Computed values

Task: estimate the DFT (LDA) result for α-quartz GeO<sub>2</sub>.
Answer: computed bandgap energy 3.3 eV
As measured, GeO2 (P3221) has a band gap of 6.6 eV (hexagonal, quartz type).

Q: What does HSE06@PBE give for InGaP<sub>2</sub> [P3m1, no. 156] (-1.5% biaxial strain parallel to (10-10))?
A: The computed bandgap energy is 1.3 eV.
Experiment gives InGaP2 (phase not stated) a band gap of 1.83 eV (p-type).

Q: What does DFT (r2SCAN) give for M'-YTaO<sub>4</sub> [P2/c, no. 13]?
A: The computed bandgap energy is 4.5 eV.
In the lab, it shows an optical gap of 5.1 eV (at an unstated temperature, from absorption and luminescence, on a powder).

Task: estimate the DFT-PBE result for Li<sub>2</sub>InAs [P6<sub>3</sub>/mmc, no. 194] (at a pressure of 2 GPa).
Answer: computed bandgap energy 0.0 eV